Computed values

r²SCAN predicts that Sc3InN4 [Cmmm, No. 65] has an average volume per atom of 11.8 Å3/atom. PET-OMAD-S (machine-learned potential) predicts that SnSiC2 [R3m, No. 160] (+1.6% equibiaxial strain in (0001)) has an average volume per atom of 13.4 Å3/atom. LDA gives Cs2ClI [R-3m, No. 166] an average volume per atom of 44.6 Å3/atom. PBE+D3 predicts that In3P2As [P3m1, No. 156] has an average volume per atom of 26.9 Å3/atom. PBE predicts that Sr2RuNbO6 [I4/m, No. 87] (-3% equibiaxial strain in (001)) has an average volume per atom of 12.4 Å3/atom. PBE predicts that GeSc2Se2Te2 [Imm2, No. 44] (at 1 GPa) has an average volume per atom of 26.1 Å3/atom. Experimentally, SrHg (Pm-3m) has a volume of 30.16 Å³/atom (diffraction). PW91 gives SrHg [Pm-3m] an average volume per atom of 32.3 Å3/atom. PBEsol gives HgAl2Te4 [I-4, No. 82] an average volume per atom of 31.6 Å3/atom. When CaZnSi2O6 (C2/c) is measured, the volume is 11.10 Å³/atom (298 K, diffraction). rigid-ion Morse (force field) predicts that petedunnite (CaZnSi2O6) [C2/c, No. 15] has an average volume per atom of 11.1 Å3/atom. r2SCAN+D3(BJ) predicts that HfZr2S6 [P-3m1] has an average volume per atom of 22.5 Å3/atom. SevenNet-l3i5 (machine-learned potential) predicts that Ru3Rh2NiAl6 [Immm] has an average volume per atom of 13.3 Å3/atom. rev-vdW-DF2 gives Cr2OTeBr2 [Pmm2, No. 25] an average volume per atom of 24.0 Å3/atom. When InBi (P4/nmm) is measured, the volume is 29.88 Å³/atom (diffraction). PBE+rVV10L predicts that InBi [Pmmn, No. 59] has an average volume per atom of 30.0 Å3/atom. PBEsol gives PdP2 [C2/c] (+0.5% biaxial strain in the (001) plane) an average volume per atom of 16.5 Å3/atom. In experiments on YAlO3 (P63/mmc), the volume is 12.34 Å³/atom (diffraction). MACE-MPA-0 (machine-learned potential) predicts that YAlO3 [R32, No. 155] has an average volume per atom of 11.6 Å3/atom. PBEsol predicts that ZnGe4S5 [I4/mmm, No. 139] has an average volume per atom of 18.5 Å3/atom. PBEsol predicts that AgCd2AlTe4 [P1] has an average volume per atom of 32.1 Å3/atom. PBE+U predicts that Na6Ti2CrF18 [P321, No. 150] has an average volume per atom of 14.5 Å3/atom. PET-OMat-S (machine-learned potential) gives Al2B3As5 [R3m] an average volume per atom of 17.6 Å3/atom. PBEsol gives Pb2GeSiO8 [P3, No. 143] an average volume per atom of 20.7 Å3/atom. GFN1-xTB (tight binding) predicts that W3TaS2Se6 [P3m1] has an average volume per atom of 18.2 Å3/atom. PET-OMat-S (machine-learned potential) predicts that Fe2Ni3 [I4/mmm, No. 139] has an average volume per atom of 11.4 Å3/atom. rev-vdW-DF2 predicts that Ge2TeSe [Pmc21, No. 26] (uniaxial strain ∥ [100]: -1.2%) has an average volume per atom of 26.0 Å3/atom. Measurements on AgAl (R-3m) find a volume of 17.18 Å³/atom (diffraction). PBE predicts that AgAl [Pmmn, No. 59] has an average volume per atom of 16.8 Å3/atom. MACE-MPA-0 (machine-learned potential) predicts that SnHgS2 [P4/mmm, No. 123] has an average volume per atom of 23.3 Å3/atom. rigid-ion Morse (force field) predicts that Mg3Zn5O8 [Pm, No. 6] (uniaxial strain ∥ [001]: +2%) has an average volume per atom of 11.9 Å3/atom. PET-OMAD-S (machine-learned potential) gives Ga2PSb [R3m, No. 160] an average volume per atom of 24.1 Å3/atom. Experimentally, TaNO (P21/c) has a volume of 10.66 Å³/atom (diffraction). r²SCAN predicts that baddeleyite-type TaNO has an average volume per atom of 10.7 Å3/atom. PET-MAD-S 1.6 (machine-learned potential) gives cubic Ba2BiTaO6 [Fm-3m] an average volume per atom of 15.9 Å3/atom. PET-OMat-S (machine-learned potential) gives PbSi4C5 [P3m1] an average volume per atom of 11.9 Å3/atom. MACE-MPA-0 (machine-learned potential) gives RhMnS4 [P21/c, No. 14] an average volume per atom of 14.6 Å3/atom. Experimentally, unstrained CdSe (P63mc) has a volume of 28.05 Å³/atom (diffraction). Stillinger-Weber (force field) predicts that zinc-blende CdSe [F-43m, No. 216] (-0.75% equibiaxial strain in (111)) has an average volume per atom of 27.4 Å3/atom.